First-principles data

Q: What does r2SCAN give for GaHfPt in P6̄2c, no. 190?
A: The magnetic moment per atom is 0.00 μB/atom.

Task: estimate the PBE result for GePbSeTe in Pmn2₁, no. 31.
Answer: theoretical band gap 0.41 eV

Task: estimate the HSE06 result for MgMnS₂ in P222₁, no. 17.
Answer: theoretical minimum direct energy gap 3.36 eV

Task: estimate the PBE result for Al₃C₄ScTa in P6̄m2, no. 187.
Answer: ΔHf -0.34 eV/atom

Task: estimate the PBE result for Mn₂Ta in Fd3̄m, no. 227.
Answer: magnetic moment per atom 0.49 μB/atom

Q: What does r²SCAN+U give for CsGa₄KMnO₉ in Cmcm, no. 63?
A: The theoretical band gap is 2.57 eV.

Task: estimate the r²SCAN+rVV10 result for Br₂I₃Ta in P1̄, no. 2.
Answer: calculated density 5.52 g/cm3, decomposition energy ΔEd (compound minus competing phases) 9 meV/atom and cohesion energy 3.34 eV/atom

Task: estimate the HSE06 result for CaAu2ThO4 in C2/m.
Answer: ΔHf -2.22 eV/atom

Q: What does r²SCAN+rVV10 give for Cl₅CsTl₄ in P4/mmm, no. 123?
A: The calculated density is 6.55 g/cm3, the decomposition energy ΔEd (compound minus competing phases) is 10 meV/atom and the cohesion energy is 3.11 eV/atom.

Q: What does r²SCAN+U+rVV10 give for Ca2CoRuO6 in C2/m?
A: The ΔHf is -2.11 eV/atom.

In experiments on MnO2 (P42/mnm), the ordered moment is 2.34 μB (rutile, for Mn, neutron scattering).
Q: What does r²SCAN+U give for beta-MnO₂?
A: The maximum on-site magnetic moment is 2.52 μ_B, the magnetic polarization J is 0.00 T and the E(lowest non-FM order) − E(FM) is -30.4 meV per magnetic atom.

Q: What does r2SCAN give for Cu₂Li₂N₂Sr in I4₁/amd, no. 141?
A: The ΔHf is -0.45 eV/atom.

Q: What does HSE06, on r²SCAN+rVV10's cells give for antifluorite Rb₂Se in Fm3̄m, no. 225?
A: The HSE06 band gap pressure coefficient is 128 meV per GPa and the volume deformation potential aV of the HSE06 gap is -2.10 eV.

Task: estimate the HSE06 result for AtK in Pm3̄m, no. 221.
Answer: theoretical minimum direct energy gap 3.63 eV

Task: estimate the HSE06 result for Na3AsS3 in R3c.
Answer: theoretical band gap 3.06 eV

Task: estimate the r2SCAN result for GeMn₄Se₂ in I4/mmm, no. 139.
Answer: maximum on-site magnetic moment 4.03 μ_B, magnetic polarization J 0.00 T and E(lowest non-FM order) − E(FM) -367 meV per magnetic atom

In experiments on CdO3Ti (phase not stated), the formation enthalpy is -1231.8 kJ/mol (298 K).
Task: estimate the r2SCAN result for CdO₃Ti in R3c, no. 161.
Answer: ΔHf -2.52 eV/atom

Task: estimate the r²SCAN+rVV10 result for RbBiSnSe3 in R3m.
Answer: theoretical band gap 0.70 eV

Q: What does HSE06 give for CuNaO in I4/mmm, no. 139?
A: The theoretical minimum direct energy gap is 2.76 eV, the calculated density is 3.71 g/cm3 and the decomposition energy ΔEd (compound minus competing phases) is -84 meV/atom.

Q: What does r²SCAN+U give for NiSnO3 in R-3?
A: The maximum on-site magnetic moment is 1.71 μ_B, the magnetic polarization J is 0.00 T and the E(lowest non-FM order) − E(FM) is -2 meV per magnetic atom.

Q: What does r2SCAN give for K₂Te₂Zn in Ibam, no. 72?
A: The mean atomic volume is 35.7 Å^3/atom.

Task: estimate the HSE06 result for FeLiO₄ in P4₂/n, no. 86.
Answer: theoretical minimum direct energy gap 3.29 eV and calculated density 2.59 g/cm3

Q: What does r2SCAN give for CrGeLiMn in F4̄3m, no. 216?
A: The ΔHf is -0.19 eV/atom.

Task: estimate the r²SCAN+D4 result for GaN₄SbZn₂ in I4̄, no. 82.
Answer: theoretical band gap 0.97 eV

Task: estimate the a study of an altermagnet's splitting in HSE06 (with r²SCAN+U's k-mesh correction) result for MnWCl7 in P42/mmc (remark: from a coarse k-mesh).
Answer: average altermagnetic splitting ⟨ΔE⟩ from HSE06 0.071 eV

Q: What does r2SCAN give for BeFeLi₄N₄ in I222, no. 23?
A: The mean atomic volume is 9.2 Å^3/atom.

Task: estimate the r²SCAN+rVV10 result for ClEu₂P in R3̄m, no. 166.
Answer: ΔHf -1.99 eV/atom

Task: estimate the diffusion Monte Carlo on cohesion (with LDA's fixed nodes, against r²SCAN+rVV10) result for ISbSe in P3m1, no. 156.
Answer: DMC correction to E_coh -0.24 eV/atom

When PbSe3Tl4 (tetragonal, P4/ncc) is measured, the band gap is 0.34 eV (single crystal, ellipsometry / UV-vis diffuse reflectance).
Task: estimate the HSE06 result for PbSe₃Tl₄ in I4/mcm, no. 140.
Answer: theoretical band gap 0.20 eV

Q: What does r2SCAN give for half-Heusler BiCePd?
A: The ΔHf is -1.03 eV/atom.

Q: What does r²SCAN+rVV10 give for AsBaNa in Pnma, no. 62?
A: The mean atomic volume is 29.6 Å^3/atom.

Task: estimate the r²SCAN+rVV10 result for F₄Mo in Fddd, no. 70.
Answer: shear modulus μ 51 GPa and Young modulus 131 GPa